{"formula": "ZrI4", "sg": "C2/c, no. 15", "case": "-0.75% biaxial strain parallel to (001)", "xc": "PET-OMAD-S+D3(BJ) (machine-learned potential)", "mean atomic volume [A^3/atom]": 35}
{"formula": "Zn4SSeTe2", "sg": "R3m, no. 160", "xc": "MACE-MPA-0 (machine-learned potential)", "mean atomic volume [A^3/atom]": 26}
{"formula": "CaAl2TiO6", "sg": "R32, no. 155", "xc": "rigid-ion Morse (force field)", "mean atomic volume [A^3/atom]": 10}
{"formula": "HfZr2GeO8", "sg": "P2/m", "xc": "MACE-MPA-0+D3(BJ) (machine-learned potential)", "mean atomic volume [A^3/atom]": 12}
{"formula": "Pd", "sg": "Fm-3m", "xc": "DFT (r2SCAN)", "mean atomic volume [A^3/atom]": 15, "expt.": "volume = 14.71 Å³/atom (diffraction)"}
{"formula": "GeSi3", "sg": "P-4m2", "xc": "DFT (r2SCAN)", "mean atomic volume [A^3/atom]": 21}
{"formula": "TiIrO4", "sg": "I-4m2, no. 119", "case": "+2% strain applied along the [110] axis", "xc": "CHGNet 0.3.0 (machine-learned potential)", "mean atomic volume [A^3/atom]": 12}
{"formula": "Hf3NbO8", "sg": "Pmm2, no. 25", "xc": "MACE-MPA-0 (machine-learned potential)", "mean atomic volume [A^3/atom]": 11}
{"formula": "AlCu", "sg": "Pm-3m, no. 221", "xc": "PET-OMAD-S (machine-learned potential)", "mean atomic volume [A^3/atom]": 13, "expt.": "AlCu (C2/m): volume = 14.03 Å³/atom (diffraction)"}
{"formula": "Sr2TiSnO6", "sg": "P4/mmm, no. 123", "xc": "DFT-PBEsol", "mean atomic volume [A^3/atom]": 13}
{"formula": "InGa5As5Sb", "sg": "P3m1, no. 156", "case": "-1.2% biaxial strain parallel to (0001)", "xc": "DFT (LDA)", "mean atomic volume [A^3/atom]": 23}
{"formula": "W2CoAl5", "sg": "P4/mmm, no. 123", "case": "+1.5% strain applied along the [100] axis", "xc": "EAM (force field)", "mean atomic volume [A^3/atom]": 16}
{"formula": "K3RbNa4S4", "sg": "P-43m, no. 215", "xc": "DFT-PBEsol", "mean atomic volume [A^3/atom]": 29}
{"formula": "Sc3BBi", "sg": "Pm-3m, no. 221", "xc": "DFT-PBE", "mean atomic volume [A^3/atom]": 21}
{"formula": "MgZnPI", "sg": "P3m1, no. 156", "case": "+1.6% biaxial strain parallel to (0001)", "xc": "AM05", "mean atomic volume [A^3/atom]": 29}
{"formula": "Mg6CuSn", "sg": "Amm2, no. 38", "xc": "DFT-PBE", "mean atomic volume [A^3/atom]": 21}
{"formula": "Cs3Bi", "sg": "P6_3/mmc, no. 194", "xc": "DFT (r2SCAN)", "mean atomic volume [A^3/atom]": 55}
{"formula": "Cu3In2AlO6", "sg": "C2/m, no. 12", "xc": "DFT-PBEsol", "mean atomic volume [A^3/atom]": 12}
{"formula": "BaSr3Si4N8", "sg": "Cm, no. 8", "case": "+3% biaxial strain parallel to (001)", "xc": "CHGNet 0.3.0 (machine-learned potential)", "mean atomic volume [A^3/atom]": 15}
{"formula": "tetragonal perovskite BaPbO3", "xc": "MACE-MPA-0 (machine-learned potential)", "mean atomic volume [A^3/atom]": 16, "expt.": "BaPbO3 (C2/m): volume = 15.47 Å³/atom (diffraction)"}
{"formula": "Rb2CuSbBr6", "sg": "P-3m1, no. 164", "xc": "DFT-PBEsol", "mean atomic volume [A^3/atom]": 31}
{"formula": "zinc-blende GaN", "sg": "F-43m", "xc": "revPBE", "mean atomic volume [A^3/atom]": 12, "expt.": "GaN (P63mc): volume = 11.52 Å³/atom (diffraction)"}
{"formula": "Ga6AlP3As4", "sg": "R3m", "xc": "DFT-PBEsol", "mean atomic volume [A^3/atom]": 22}
{"formula": "MnP-type FeP", "sg": "Pnma, no. 62", "xc": "CHGNet 0.3.0 (machine-learned potential)", "mean atomic volume [A^3/atom]": 11, "expt.": "volume = 11.80 Å³/atom (diffraction)"}
{"formula": "La4O3S3", "sg": "P2/m, no. 10", "case": "pressure: 4.5 GPa", "xc": "DFT-PBEsol", "mean atomic volume [A^3/atom]": 20}
{"formula": "ZnO", "sg": "F-43m", "xc": "RPBE", "mean atomic volume [A^3/atom]": 13, "expt.": "ZnO (P63mc): volume = 11.90 Å³/atom (298 K, diffraction)"}
{"formula": "MoAg", "sg": "Cmmm, no. 65", "xc": "PET-OMAD-S (machine-learned potential)", "mean atomic volume [A^3/atom]": 16}
{"formula": "TaNbCo4", "sg": "P-6m2, no. 187", "case": "-0.8% biaxial strain parallel to (0001)", "xc": "PET-OMat-S (machine-learned potential)", "mean atomic volume [A^3/atom]": 13}
{"formula": "Hf5CN4", "sg": "R-3m, no. 166", "case": "-1.6% biaxial strain parallel to (0001)", "xc": "PET-MAD-S 1.6 (machine-learned potential)", "mean atomic volume [A^3/atom]": 12}
{"formula": "Sr2HfRuO6", "sg": "P4/mbm", "case": "+1% biaxial strain in the (001) plane", "xc": "DFT (LDA)", "mean atomic volume [A^3/atom]": 12}
{"formula": "Al2AsSb", "sg": "P-4m2", "case": "+1% uniaxial strain along [110]", "xc": "PET-MAD-S 1.6 (machine-learned potential)", "mean atomic volume [A^3/atom]": 26}
{"formula": "SnSi5C6", "sg": "P3m1, no. 156", "xc": "PET-OMAD-S (machine-learned potential)", "mean atomic volume [A^3/atom]": 11}